Simulation summary

compound; space group; functional; cell volume per atom [Å3/atom]; measured
monoclinic WAl4; #8; r2SCAN; 15.9; -
tetragonal Rh2TiSn; #139; rVV10; 16.2; -
stannite Cu2CdSnSe4; I-42m; MS2; 24.4; volume 24.26 Å³/atom (diffraction)
helvite (Be3Mn4Si3O12S); -; vdW-DF3-opt2; 12.2; volume 12.14 Å³/atom (diffraction)
SbO2; Pna21; B3LYP; 13.6; volume 12.83 Å³/atom (diffraction)
orthorhombic CaAl2Si2O7(OH)2·H2O; #63; revPBE+D3; 8.9; volume 8.88 Å³/atom (295 K, diffraction)
pyrite-type osmium ditelluride; -; AM05; 21.6; volume 21.81 Å³/atom (diffraction)
L12 ErPt3; -; rVV10; 17.8; volume 16.63 Å³/atom (diffraction)
SrGe2; P-3m1; r2SCAN+D4; 25.1; volume 25.11 Å³/atom (diffraction)
orthorhombic CsHoZnTe3; #63; LAK; 37.9; volume 35.31 Å³/atom (153 K, diffraction)
olivine-type Tm2ZnS4; -; optB86b-vdW; 22.9; volume 23.21 Å³/atom (diffraction)
MnNi; P4/mmm; vdW-DF-cx; 11.2; volume 11.89 Å³/atom (diffraction)
rock-salt cesium hydride; #225; PBE; 33.3; volume 32.40 Å³/atom (diffraction)
orthorhombic zinc germanium nitride; #33; vdW-DF-cx; 11.4; volume 11.40 Å³/atom (diffraction)
HfRh3; Pm-3m; vdW-DF3-opt2; 15.0; volume 14.96 Å³/atom (diffraction)
rhombohedral Bi2MnTe4 (manganese bismuth telluride); #166; PBE0; 33.2; volume 31.69 Å³/atom (diffraction)
langasite-type CTGS; -; RPBE; 13.2; volume 12.35 Å³/atom (diffraction)
RbCu2VS4; Ama2; r2SCANh; 23.0; volume 22.71 Å³/atom (293 K, diffraction)
cubic CoSe2; Pa-3; OFR2; 16.3; volume 16.76 Å³/atom (diffraction)
chalcostibite copper antimony disulfide; -; r2SCAN; 21.0; volume 20.70 Å³/atom (diffraction)
clathrate-I Ba4Au3Ge20; -; MS2; 23.0; volume 23.32 Å³/atom (diffraction)
cristobalite-like boron phosphate; -; PBE0; 10.7; volume 10.38 Å³/atom (diffraction)
tetragonal tungsten disilicide; -; PBE+D3; 13.2; volume 13.48 Å³/atom (diffraction)
HfMo2; Fd-3m; HSE06; 17.8; volume 17.93 Å³/atom (diffraction)
monoclinic Tl3CuNb2Se12; #14; PBE0; 28.8; volume 26.09 Å³/atom (175 K, diffraction)
hexagonal Bi3(TeO6)(BO3); #173; HSE06; 14.2; volume 13.97 Å³/atom (293 K, diffraction)
vulcanite copper monotelluride; #59; OFR2; 23.0; volume 22.45 Å³/atom (diffraction)
orthorhombic PrPt; #62; r2SCAN+D3; 24.2; -
orthorhombic platinum silicide; -; PBEsol; 14.9; volume 14.79 Å³/atom (diffraction)
hafnium nickel tin half-Heusler; -; PBE; 19.1; volume 18.77 Å³/atom (diffraction)
tetragonal LaOBr (lanthanum oxybromide); #129; PBEsol; 20.7; volume 21.07 Å³/atom (diffraction)
rhombohedral LiBaB9O15; #167; PBE; 11.9; volume 11.43 Å³/atom (diffraction)